Simulation summary

Ti3GeO8 (Cm), -3% biaxial strain in the (100) plane by DFT-PBEsol → unit cell dimension a 10.72 Å, lattice constant b 3.632 Å, c 7.245 Å, calculated density 4.325 g/cm3, average nearest-neighbour interatomic distance 1.875 Å, minimum distance from Ti to its nearest neighbors 1.877 Å
AlGaInO₆Sc (R3) by DFT-PBEsol → unit cell dimension a 5.127 Å, c 13.95 Å, calculated density 5.527 g/cm3, average nearest-neighbour interatomic distance 1.953 Å
B₃Ru₂ (P6₃/mmc) by DFT-PBEsol → unit cell dimension a 2.891 Å, c 12.75 Å, calculated density 8.440 g/cm3, average nearest-neighbour interatomic distance 2.044 Å; vs measured: a = 2.905, c = 12.812 Å (diffraction), density = 8.32 g/cm³ (hexagonal, theoretical density)
AlN₃ScY (Cm), under uniaxial strain of +3% in the [010] direction by DFT (r2SCAN) → unit cell dimension a 16.52 Å, lattice constant b 3.281 Å, c 5.468 Å, calculated density 4.826 g/cm3, average nearest-neighbour interatomic distance 2.175 Å, minimum distance from Al to its nearest neighbors 2.046 Å
MgPbS₂ (Pmmn), under uniaxial strain of +2% in the [100] direction by DFT-PBEsol → unit cell dimension a 3.917 Å, lattice constant b 5.679 Å, c 7.887 Å, calculated density 5.596 g/cm3, average nearest-neighbour interatomic distance 2.671 Å, minimum distance from S to its nearest neighbors 2.608 Å
Mo2SSe2Te (Cm) by r2SCAN+D3(BJ) → unit cell dimension a 26.93 Å, lattice constant b 3.322 Å, c 5.749 Å, calculated density 6.735 g/cm3, average nearest-neighbour interatomic distance 2.520 Å, conventional-cell β 102.3 °
Hf₂S₆Zr (P3̄m1), under uniaxial strain of +1.5% in the [11̄00] direction by PBE+D3(BJ) → unit cell dimension a 3.655 Å, c 17.21 Å, calculated density 5.391 g/cm3, average nearest-neighbour interatomic distance 2.547 Å, minimum distance from S to its nearest neighbors 2.543 Å, maximum first-shell bond length around sulfur 2.566 Å
SrAl2ZrO6 (P4/mmm) by DFT-PBE → unit cell dimension a 3.712 Å, c 7.445 Å, calculated density 5.322 g/cm3, average nearest-neighbour interatomic distance 1.995 Å
Pd₂SSe₃ (P2₁) by rev-vdW-DF2 → unit cell dimension a 5.779 Å, lattice constant b 5.875 Å, c 7.373 Å, calculated density 6.394 g/cm3, average nearest-neighbour interatomic distance 2.357 Å, conventional-cell β 90.42 °
α-LiH2N (I-4), at 6 GPa by DFT-PBEsol → unit cell dimension a 4.620 Å, c 9.858 Å, calculated density 1.450 g/cm3, average nearest-neighbour interatomic distance 1.273 Å, minimum distance from N to its nearest neighbors 1.029 Å, maximum first-shell bond length around nitrogen 1.031 Å; vs measured: LiH2N (tetragonal, I-4) at ambient pressure: a = 5.01, c = 10.22 Å, density = 1.18 g/cm³
InAlSb2 (P-4m2) by DFT (LDA) → unit cell dimension a 4.427 Å, c 6.245 Å, calculated density 5.227 g/cm3, average nearest-neighbour interatomic distance 2.682 Å, minimum distance from Al to its nearest neighbors 2.654 Å, maximum first-shell bond length around aluminum 2.654 Å
MgZn7S6Se2 (P3m1), -1.5% biaxial strain in the (0001) plane by DFT (r2SCAN) → unit cell dimension a 3.822 Å, c 25.63 Å, calculated density 4.261 g/cm3, average nearest-neighbour interatomic distance 2.342 Å, minimum distance from Zn to its nearest neighbors 2.319 Å, maximum first-shell bond length around zinc 2.445 Å
Mo₂O₈ScTl (P3̄m1) by DFT-PBEsol → unit cell dimension a 5.809 Å, c 7.346 Å, calculated density 4.402 g/cm3, average nearest-neighbour interatomic distance 1.885 Å, minimum distance from Mo to its nearest neighbors 1.726 Å, maximum first-shell bond length around molybdenum 1.783 Å
N₄NbTa₂Ti (P3m1), ε_biax = +0.5% in the (0001) plane by DFT-PBEsol → unit cell dimension a 2.956 Å, c 21.66 Å, calculated density 11.32 g/cm3, average nearest-neighbour interatomic distance 2.170 Å, minimum distance from Ti to its nearest neighbors 2.139 Å, maximum first-shell bond length around titanium 2.159 Å
ZrNbCN (P4/mmm), +2.4% biaxial strain in the (001) plane by DFT-PBEsol → unit cell dimension a 3.252 Å, c 4.499 Å, calculated density 7.335 g/cm3, average nearest-neighbour interatomic distance 2.249 Å, minimum distance from N to its nearest neighbors 2.249 Å, maximum first-shell bond length around nitrogen 2.300 Å
RuFeCd2O6 (Cmcm) by PBE+U → unit cell dimension a 9.638 Å, lattice constant b 12.94 Å, c 5.642 Å